Simulation summary

Calculations on B1 IRb with DFT-HSE06 yield a bulk elastic modulus of 10 GPa. As measured, it has a bulk modulus of 10.6 GPa (rocksalt, 293 K).
With r²SCAN+rVV10, we obtain for beta-pyrochlore KO6Os2 an atomic volume of 14.1 A^3/atom. Experiment gives KO6Os2 (Fd-3m) a volume of 14.25 Å³/atom (diffraction).
With DFT-r2SCAN, we obtain for CsCl-type CsI in Pm-3m (on the r2SCAN+rVV10 structure) a high-frequency dielectric constant of 3.20. In the lab, it shows an electronic permittivity of 3.04 (infrared optical spectra).
With DFT (LDA), we obtain for double perovskite Ba2GdNbO6 in I4/m a spin moment of gadolinium of 6.74 μB.
With rev-vdW-DF2, we obtain for CePt2 in Fd-3m an atomic volume of 19.2 A^3/atom.
Calculations on VMoO5 in P4/n with r²SCAN+D4 yield an atomic volume of 13.2 A^3/atom. Experimentally, it has a volume of 13.30 Å³/atom (diffraction).
Calculations on GdRh2 in Fd-3m with r²SCAN+D4 yield an atomic volume of 17.6 A^3/atom.
Calculations on I3Zr in Pmmn with r²SCANh yield an a of 6.707 Å, a cell parameter along the b axis of 13.118 Å and a unit-cell parameter c of 7.587 Å. Experimentally, it has a = 6.679, b = 12.594, c = 7.292 Å (293 K, diffraction, on the paper's own axes).
With optB86b-vdW, we obtain for antifluorite ORb2 in Fm-3m an atomic volume of 25.4 A^3/atom. Measurements on ORb2 (Fm-3m) find a volume of 25.52 Å³/atom (diffraction).
Calculations on B6Si in Pm-3m with DFT-HSE06 yield a calculated minimum vertical gap between the valence and conduction bands of 1.07 eV. Experimentally, B6Si (Pnnm) has a band gap of 0.5 eV (approximate).
With mBJ, we obtain for antifluorite K2Te (r2SCAN+rVV10 optimized structure) a calculated bandgap energy of 4.00 eV.
Calculations on MAX-phase CGeV2 with LAK yield an E_form of -0.41 eV atom⁻¹.
With revPBE+D3, we obtain for CoP in Pnma an atomic volume of 10.8 A^3/atom. Experimentally, it has a volume of 11.66 Å³/atom (diffraction).
Calculations on I4STl6 in P4/mnc with SCAN yield a calculated minimum vertical gap between the valence and conduction bands of 1.88 eV. Experimentally, it has a band gap of 2.04 eV.
With rVV10, we obtain for EuPd2Si2 in I4/mmm an atomic volume of 18.3 A^3/atom.
With LAK, we obtain for α-Bi2Mg3 in P-3m1 a c33 of 69.9 GPa, a c44 of 10.2 GPa and a c66 of 16.2 GPa.
Calculations on In3Lu5 in P63/mcm with DFT-HSE06 yield an atomic volume of 27.5 A^3/atom.
Calculations on Bi4CsTe6 in C2/m with SCAN yield a calculated bandgap energy of 0.33 eV. As measured, it has a band gap of 0.08 eV (approximate).
With OFR2, we obtain for C15 Rh2Sm an E_form of -0.70 eV atom⁻¹. Experiment gives Rh2Sm (Fd-3m) a formation enthalpy of -0.6789 eV/atom (direct synthesis calorimetry at 1273 K).
Calculations on Co2O5Sr2 in Ima2 with HSEsol (remark: in its own antiferromagnetic order) yield a total magnetic moment per atom of 0.00 μB/atom.
Calculations on garnet-type Al2Co3O12Si3 with DFT-PBEsol yield an atomic volume of 9.3 A^3/atom. Experimentally, it has a volume of 9.41 Å³/atom (diffraction).
With r²SCAN+D3, we obtain for apatite Ca5FO12P3 a G_iso of 45.4 GPa, a Young's modulus (isotropic average) of 118 GPa, a ν_iso of 0.301, a c11 of 159 GPa, a c12 of 53.6 GPa and a c13 of 68.0 GPa. In the lab, it shows a shear modulus of 46.4 GPa (fluorapatite, mineral, ultrasonic), a Young's modulus of 120 GPa (fluorapatite, mineral, ultrasonic), a Poisson's ratio of 0.27 (fluorapatite), a C11 of 139 GPa (apatite), a C12 of 44.5 GPa (fluorapatite, sonic velocity) and a C13 of 63.11 GPa (ultrasonic).
With revPBE+D3, we obtain for rock-salt CTa an atomic volume of 10.9 A^3/atom. Experiment gives it a volume of 11.04 Å³/atom (diffraction).
With DD-RSH-CAM with spin-orbit coupling, we obtain for AsK3S11Ta2 in Cc (r²SCAN-relaxed geometry) a calculated bandgap energy of 3.46 eV. When AsK3S11Ta2 (Cc) is measured, the optical gap is 2.21 eV (powder, electronic absorption spectroscopy).